Formula  Space group  Case  measured  Theory  Result
hafnium beryllium hydride (HfBe2H)  #187  -  -  rev-vdW-DF2  density ρ 8.36 g/cc; E_hull (compound itself excluded from the hull) 63 meV/atom; DOS at EF 0.24 per eV per atom
SrPo6Te2  #129  wavelength: 350, thickness: 10  -  PBEsol  minimum plasma energy over polarizations 0.34 eV; intermediate principal plasma energy normalized to the largest 1; 350 nm reflectivity 68 %; plasmonic quality factor −ε1/ε2 at 350 nm 2.00; CIE 1976 lightness (L*) 97; red–green coordinate a* -2
potassium barium magnesium silicide (K3BaMgSi)  #129  -  -  r2SCAN  E_f -0.20 eV per atom
Li6AlSn intermetallic  #123  -  -  r2SCAN  net magnetization 0.00 μB per atom
Na3Au intermetallic  #193  -  -  r2SCAN  E_f -0.14 eV per atom
Bi2O3 (bismuth oxide)  #164  -  Bi2O3 (P21/c): cohesive energy = 3.61 eV per atom (heats of formation); Bi2O3 (α (bismite), P21/c): density = 9.37 g/cm³ (calculated from unit cell, X-ray density)  r2SCAN  density ρ 10.10 g/cc; atomization energy per atom 3.80 eV per atom
Ti2InN  P63/mmc  -  -  r2SCAN  mean atomic volume 14.4 A^3/atom
sodium gallium iodide (NaGaI2)  #63  -  -  r2SCAN, of the electrons alone, at long wavelengths  birefringence 0.382; refractive index n 2.424
CaSiH  Cmcm  -  -  r2SCAN  E_f -0.48 eV per atom
tin tantalum sulfide (Sn3TaS8)  #164  -  -  PBEsol  density ρ 4.79 g/cc; DOS at EF 0.34 per eV per atom
CsAu3 intermetallic  #191  -  -  r2SCAN  density ρ 9.23 g/cc; E_hull (compound itself excluded from the hull) 19 meV/atom; atomization energy per atom 2.97 eV per atom; DOS at EF 0.19 per eV per atom
AgPbSeBr  #156  -  -  HSE06  theoretical smallest direct gap 1.80 eV
K2S3 (potassium trisulfide)  #36  -  formation enthalpy = -0.983 eV/atom (orthorhombic)  r2SCAN+rVV10  E_f -0.97 eV per atom
calcium phosphide (CaP5)  #11  -  -  PBEsol  density ρ 2.81 g/cc; DOS at EF 0.22 per eV per atom
Ge2OF2  P-1  -  -  r2SCAN+rVV10  net magnetization 0.00 μB per atom
mercury aluminum sulfide (HgAlS2)  #2  -  -  r2SCAN, of the electrons alone, at long wavelengths  birefringence 0.405; refractive index n 2.459
cesium indium telluride (CsInTe2)  #15  -  volume = 42.56 Å³/atom (293 K, diffraction)  r2SCAN+rVV10  mean atomic volume 42.9 A^3/atom
MgCdSi2As4  I-4  -  -  r2SCAN, of the electrons alone, at long wavelengths  birefringence 0.008; refractive index n 3.150
Ba2WO3F4  Cc  -  -  r2SCAN  E_f -3.46 eV per atom
Li3CuSn intermetallic  #160  -  -  r2SCAN+rVV10  mean atomic volume 15.7 A^3/atom
ZnSi5P4  #87  -  -  r2SCAN  theoretical band gap 0.00 eV
PaWB2  Pnma  -  -  r2SCAN  mean atomic volume 13.2 A^3/atom
sodium thallium chloride (NaTlCl3)  #146  -  -  r2SCAN+rVV10  mean atomic volume 26.9 A^3/atom
cesium gold oxide (CsAuO)  #63  -  CsAuO (I4/mmm): volume = 26.54 Å³/atom (diffraction)  r2SCAN+rVV10  mean atomic volume 29.1 A^3/atom